Calculated properties

[GGA-PBEsol] HfCu2In, (110) film, about 9 Å thick, with Co for the outermost Cu (remark: doubtful): largest on-site spin moment = 0.140 Bohr magnetons
[MACE-MPA-0 (machine-learned potential)] ordered SrPbSi₀.₇₅Ge₀.₂₅ (Pm): G_VRH = 11.52 GPa, Hill-averaged Young's modulus = 31.47 GPa, maximum zone-centre vibrational frequency of the computational cell = 186.9 cm⁻¹, mixing energy relative to SrPbSi and SrPbGe in the Pnma structure = -0.727 meV atom⁻¹, Poisson's ratio (Voigt–Reuss–Hill average) = 0.366, polycrystalline longitudinal sound velocity = 2.923 km/s
[HLE17] (100)-oriented ordered Sb₂Se₁.₅Te₁.₅ surface (Immm), 8.5 Å thick (remark: doubtful): near-Fermi-level density of states (DOS, window half-width ≈ 0.2 eV) = 0.407 states/eV per atom
[GGA-PBEsol] chalcopyrite ZnGeSb₂: calculated density = 5.628 g/cc, avg. NN distance rNN = 2.624 Å, cell parameter a = 6.094 Å, c-axis lattice parameter = 12.12 Å, avg. distance from Sb to its 4 NNs = 2.634 Å
[HSE06 hybrid DFT] Ta₂AgAl₃ (P6₃/mmc), neutral Ag-site vacancy (VAg), 36-atom host supercell, chemical potentials taken from the elemental phases (remark: doubtful: it includes the strain energy of another functional's geometry): formation energy E_f = 0.63 eV
[DFT-LDA] MgMnSn (P4/nmm), Ca atom occupying a Mg lattice site (CaMg), 1 in every 8 substituted (remark: doubtful: it includes the strain energy of another functional's geometry): substitution energy E_sub = -0.64 eV
[GGA-PBEsol] HfNbAg₂Ge₄ (Imma): average volume per atom = 16.8 Å³ per atom
[r2SCAN meta-GGA] MnCr₂O₈ (P3̄): largest on-site spin moment = 2.515 Bohr magnetons
[HSE06 hybrid DFT] Pd₃Pt₃AlIn (C2/m): calculated Eg = 0.00 eV
[r2SCAN+D4] LaSe₂ (P2₁/c), Te atom occupying a Se lattice site (TeSe) (next to 1 Se), 1 in every 16 substituted: substitution energy E_sub = 0.59 eV
[optB86b-vdW] rock-salt SnSe, Br atom occupying a Se lattice site (BrSe), 1 in every 16 substituted: calculated maximum bandgap in the neighbourhood of the Fermi energy = 0.216 eV, calculated gap between the highest occupied and lowest unoccupied levels = 0.000 eV; vs observed: undoped SnSe (orthorhombic (GeS-type, Pnma)): band gap 0.99 eV (single crystal, 20 K, x-polarised optical absorption)
[TM] (010)-oriented CaBiO₃ surface (P2₁/c), 9.0 Å thick: electron affinity χ = 4.23 eV